C5H5CuN3O5 (Pnma): calculated and measured properties

Volume
- calculated, r2SCAN+rVV10: 9.88 Å³/atom
- lab: 10.20 Å³/atom (173 K, diffraction)